Computed values

When cubic GeTe in Fm-3m is calculated with B3LYP, the computed E_gap is 1.22 eV. Experimentally, GeTe (amorphous) has an optical gap of 0.5 eV (300 K, photon energy where absorption coefficient is 100 cm-1, optical absorption).
We ran r2SCAN0 on rock-salt MnO in Fm-3m (remark: without LO-TO splitting) and found that its ω_max(Γ) is 274 1/cm. Experimentally, MnO (Fm-3m) has a highest zone-centre phonon of 293.6 cm⁻¹ (rhombohedrally distorted rock salt, type-II antiferromagnetic, single crystal, 4.3 K, inelastic neutron scattering).
We ran MS2 on AlSmO3 in Pnma and found that its lattice constant a is 5.275 Å, its b-axis length is 7.455 Å and its c lattice constant is 5.265 Å. In experiments on it, a = 5.29, b = 7.474, c = 5.291 Å (diffraction, on the paper's own axes).
When cubic BAs in F-43m is calculated with HSE06 hybrid DFT, the computed E_gap is 1.83 eV. Experiment gives BAs (F-43m) a band gap of 1.81 eV (cubic).
When nine-layer rhombohedral RuBaO3 is calculated with PBE0, the computed E_gap is 1.14 eV.
We ran rVV10 on CsCl-type GaRh and found that its V/N is 14.3 Å3/atom. When it is measured, the volume is 13.55 Å³/atom (diffraction).
When Al11NaO17 in P6_3/mmc is calculated with GGA-PBEsol, the formation energy per atom is -3.01 eV atom⁻¹.
When In2La2BaS7 in Pbam is calculated with GGA-PBE, the formation energy per atom is -1.55 eV atom⁻¹.
When C14 Fe2Sc is calculated with PET-OMat (a learned potential that was trained on PBE), at its own relaxed structure and not DFT's, the V/N is 14.1 Å3/atom. Experiment gives Fe2Sc (Fd-3m) a volume of 14.53 Å³/atom (diffraction).
When 2-MnP4 is calculated with OFR2, the magnetic moment is 0.00 μB per atom.
We ran r2SCAN+rVV10 on half-Heusler SnPdHf and found that its cohesive energy (Ec) is 5.65 eV atom⁻¹.
When Ba(N3)2 in P21/m is calculated with GGA-PBEsol, the lattice constant a is 5.421 Å, the b-axis length is 4.338 Å, the c lattice constant is 9.540 Å and the lattice angle β is 99.30 deg. Experimentally, Ba(N3)2 (P21/m) has a = 5.448, b = 4.399, c = 9.613 Å (single crystal, single-crystal X-ray diffraction, on the paper's own axes).
When Ru2CeSi2 in I4/mmm is calculated with r2SCAN+D4, the magnetic moment is 0.19 μB per atom.
When AgIO3 in Pca2_1 is calculated with HSE06, corrected for spin-orbit coupling, the formation energy per atom is -0.19 eV atom⁻¹. Experimentally, AgIO3 (Pca21) has a formation enthalpy of -42.02 kcal/mol (298 K).
When orthorhombic SnS in Pnma is calculated with GGA-PBEsol (remark: of the electrons alone, at long wavelengths), the refraction index is 4.28 and the optical birefringence is 0.406. Measurements on SnS (Pnma) find a refractive index of 3.6 (single crystal, doped, infrared reflectivity).
When Fe3Si in Fm-3m is calculated with GGA-PBE, the vL is 6.89 km s⁻¹, the transverse sound velocity is 3.64 km s⁻¹ and the Debye characteristic temperature is 536 K. In the lab, it shows a Debye temperature of 477 K.